| formula | space group | case | functional | remark | result | experimental value |
|---|---|---|---|---|---|---|
| LaY5Al2O12 | Cm | +3.38% shear strain between [001] and [010] | DFT-PBEsol | - | energy difference ΔE with respect to the unstrained lattice 2.627 meV/atom; τ_shear 1.878 GPa | - |
| NaPSeTe | P3m1, No. 156 | at 4.5 GPa | DFT-PBE | doubtful: the gap is so narrow that the bands may be crossed or inverted | theoretical minimum direct band gap 0.109 eV | - |
| GeC | Cm, No. 8 | - | PET-OMat-S (machine-learned potential) | - | enthalpy of formation 0.7 eV atom⁻¹ | - |
| Ga₆NP₅ | C222, No. 21 | +2.4% biaxial strain in the (001) plane | DFT-PBE | - | hole effective mass m_h* harmonically averaged over directions 0.158 m₀; energy difference ΔE with respect to the unstrained lattice 9.381 meV/atom; mean in-plane normal stress in the tension-positive convention 3.212 GPa | - |
| Sn2N2S | P63/mmc | - | RPBE | - | lowest zone-center optical phonon frequency (negative if imaginary) -53.83 cm^-1 | - |
| high quartz (SiO₂) | - | - | DFT-PBE | - | static dielectric constant ε_0 5 | SiO2 (phase not stated): static permittivity = 3.9 |
| Co₂RuPtSi₈ | Pmm2, No. 25 | - | DFT (r2SCAN) | - | enthalpy of formation -0.4 eV atom⁻¹ | - |
| Mn₃CoO₄ | R-3m, No. 166 | - | DFT-PBE | - | theoretical VBM–CBM gap 0.0 eV | - |
| SiGe | Pmma, No. 51 | - | MS2 | - | bulk modulus 89 GPa | - |
| Sr₂InSbN₄ | C2/m, No. 12 | +0.75% biaxial strain in the (001) plane | DFT-PBE | - | theoretical minimum direct band gap 0.616 eV | - |
| CdZnTe₂ | P3m1, No. 156 | - | PBEsol+U | - | cell volume per atom 31 Å³ per atom | - |
| rhombohedral Bi | R-3m | - | DFT-PBEsol | - | cell volume per atom 34 Å³ per atom | volume = 35.38 Å³/atom (diffraction) |
| GaB3N3P | Pmm2 | at 4 GPa | GFN1-xTB (tight binding) | - | cell volume per atom 10 Å³ per atom | - |
| TaSnS2 | P63/mmc | - | DFT-PBEsol | - | cell volume per atom 20 Å³ per atom | volume = 20.49 Å³/atom (diffraction) |
| CeZnCuO₄ | I4mm, No. 107 | - | DFT-PBEsol | - | cell volume per atom 12 Å³ per atom | - |
| CrO₃ | Ama2, No. 40 | - | GW (G₀W₀@PBE) | - | theoretical VBM–CBM gap 3.8 eV | band gap = 2.0 eV |
| HfZrNi₂Sn₂ | R3m, No. 160 | +2% uniaxial strain along [0001] | DFT-PBE | - | hole effective mass m_h* harmonically averaged over directions 0.584 m₀; energy difference ΔE with respect to the unstrained lattice 4.242 meV/atom; tension-positive uniaxial stress 3.418 GPa | - |
| HfSnS₂Se₂ | P3m1, No. 156 | -3% biaxial strain in the (0001) plane | GW (G₀W₀@PBE) | - | theoretical minimum direct band gap 1.777 eV | - |
| MgZn₃S₄ | P3m1, No. 156 | +3% biaxial strain in the (0001) plane | DFT-PBEsol | - | lowest zone-center optical phonon frequency (negative if imaginary) 52.32 cm^-1 | - |
| ZnSiO₃ | C2/m, No. 12 | -2.4% biaxial strain in the (010) plane, other dimensions held | DFT-PBE | - | mean in-plane normal stress in the tension-positive convention -11.46 GPa | - |
| MgAu₂PbSn₂ | R3m, No. 160 | - | LDA (VWN) | - | density of states within about 0.2 eV of the Fermi energy 0.419 states/eV per atom | - |
| YGaN2 | P3m1 | -2.4% biaxial strain in the (0001) plane | DFT-PBEsol | - | theoretical VBM–CBM gap 1.0 eV | - |
| Ru5GeSi4 | R-3m | - | DFT-PBE | doubtful: it includes the strain energy of another functional's geometry | enthalpy of formation -0.5 eV atom⁻¹ | - |
| HfSSe | P3m1 | +1% biaxial strain in the (0001) plane | PBE+D3(BJ) | - | lattice strain Δd/d_0 of the (0001) planes -0.405 % | - |
| GeSi₅C₅Sn | Pm, No. 6 | +1% biaxial strain in the (001) plane | DFT-PBEsol | - | density of states within about 0.4 eV of the Fermi energy 0.108 states/eV per atom; energy difference ΔE with respect to the unstrained lattice 2.530 meV/atom; mean in-plane normal stress in the tension-positive convention 3.367 GPa | - |
| Fe₆Ga₂C | P4/mmm, No. 123 | -2.4% biaxial strain in the (100) plane | DFT-PBEsol | - | density of states within about 0.2 eV of the Fermi energy 0.789 states/eV per atom; near-E_F spin polarization -54.71 %; maximum local spin moment 2.168 Bohr magnetons; mean in-plane normal stress in the tension-positive convention -10.76 GPa | - |
| AuAlMo₂O₈ | P2, No. 3 | - | HSE06@PBE | - | theoretical minimum direct band gap 1.610 eV | - |
| CoPt3Ni2Cu6 | Pmm2 | -1.2% biaxial strain in the (100) plane | DFT-PBEsol | - | total magnetic moment per atom 0.1 μ_B/atom | - |
| SnYSbTe₄ | - | two-dimensional crystal | DFT-PBEsol | - | hole effective mass m_h* harmonically averaged over directions 0.214 m₀ | - |
| hieratite (K₂SiF₆) | - | +0.8% uniaxial strain along [001] | BLYP | - | cell volume per atom 15 Å³ per atom | unstrained K2SiF6 (Fm-3m): volume = 14.99 Å³/atom (diffraction) |
| HfTiC₂ | Pmmn, No. 59 | - | DFT (LDA) | - | density of states within about 0.2 eV of the Fermi energy 0.150 states/eV per atom | - |
| cubic perovskite RbZnF₃ | - | - | DFT-PBE | - | static dielectric constant ε_0 9 | - |